Simulation summary

monoclinic In3Ga2P5 [C2]
functional: HSE06@PBE
computed minimum direct band gap: 1.714 eV

monoclinic SrTeF6 [C2/m], (010) face, 9.5 Å film
functional: HISS+SOC
computed minimum direct band gap: 4.830 eV

trigonal HgZn2Se2Te [P3m1], (11-20) face, 8.4 Å film
functional: HSE06
computed minimum direct band gap: 2.011 eV

Ra2CaSeO6 [Fm-3m], (110) surface, 5.9 Å film
functional: HSE06
computed minimum direct band gap: 2.881 eV

Ga4AlSb5 [I-4]
functional: PBEsol
computed minimum direct band gap: 0.300 eV
measured: Al0.2Ga0.8Sb (alloy, F-43m): band gap = 0.94 eV (300 K, cast ingot, p-type 8.6e17 to 2.8e18 cm-3, optical)

trigonal Hf2S3Se [P-3m1], sheet, 1 layer
functional: r²SCAN+D3(BJ)
computed minimum direct band gap: 1.278 eV

orthorhombic Ga3As2Sb [Cmc21], (110) face, 12.1 Å film
functional: HISS+SOC
computed minimum direct band gap: 1.804 eV

HfTe, (11-20) film, about 7 Å thick, with Se for the outermost Te
functional: HSE06
computed minimum direct band gap: 0.478 eV

InGaSe2 [Pmm2], sheet, 2 layers
functional: LDA
computed minimum direct band gap: 1.104 eV

monoclinic TlInF3 [C2/m]
functional: vdW-DF-cx
computed minimum direct band gap: 2.485 eV

GeSi3 [Pmmn], (001) surface, 16.4 Å film, hydrogen-capped
functional: HSE06
computed minimum direct band gap: 1.467 eV

trigonal Sn3S5Se [P31m]
functional: r²SCAN+D3(BJ)-ATM+SOC
computed minimum direct band gap: 1.864 eV

beta-TaNO
functional: HSE06
computed minimum direct band gap: 3.364 eV
measured: smallest direct gap = 2.67 eV (powder, optical)

BeSnSb2, (110) film, about 11 Å thick (on the ordered crystal's own axes), with As for the outermost Sb
functional: v2-sregTM
remark: doubtful: the gap is so narrow that the bands may be crossed or inverted
computed minimum direct band gap: 0.396 eV

NaGeP [P63mc], (11-20) surface, 10.9 Å film
functional: LDA
computed minimum direct band gap: 0.562 eV

orthorhombic antimony oxysulfide (Sb2OS2) [Cmc21], (100) face, 3.9 Å film
functional: HISS+SOC
remark: doubtful: the cells may differ in a second way, such as a distortion that only some of them made, so their differences needn't come from the stated change
computed minimum direct band gap: 2.473 eV

tetragonal Ga3Al2As5 [I-4m2]
functional: HSE03
computed minimum direct band gap: 1.670 eV
measured: Al0.40Ga0.60As (alloy, F-43m): band gap = 1.92 eV (film, 296 K, band-edge photoluminescence peak energy, composition by AES)

trigonal BeCdSSe [P3m1], (11-20) face, 9.5 Å film
functional: PBEsol+D3(BJ)
computed minimum direct band gap: 1.728 eV

monoclinic Fr2Na3Br5 [C2/m], (010) face, 4.7 Å film
functional: HSE06
computed minimum direct band gap: 4.919 eV

triclinic CsTiSeS2 [P-1], (110) face, 3.4 Å film
functional: HSEsol
remark: doubtful: the k-mesh, or the interpolation on it, may be too coarse
computed minimum direct band gap: 0.485 eV

monoclinic Ga2AlAs3 [C2], (100) face, 6.0 Å film
functional: HSE06
computed minimum direct band gap: 0.870 eV

Cd5S3Se2 [Cm], (010) surface, 8.4 Å film
functional: PBEsol
computed minimum direct band gap: 1.530 eV

monoclinic W3Mo2S10 [Cm]
functional: HSE06+D3(BJ)
computed minimum direct band gap: 2.176 eV

BaCu2Se2 [Pnma], (010) surface, 8.3 Å film
functional: HISS
computed minimum direct band gap: 2.170 eV
measured: bulk BaCu2Se2 (Pnma): band gap = 1.63 eV (diffuse reflectance)